Computed values

[r2SCAN] beta-quartz-type FePO₄ (remark: not the ground state): average volume per atom = 15.9 Å^3/atom [experiment: FePO4 (P3121): volume = 13.62 Å³/atom (173 K, diffraction)]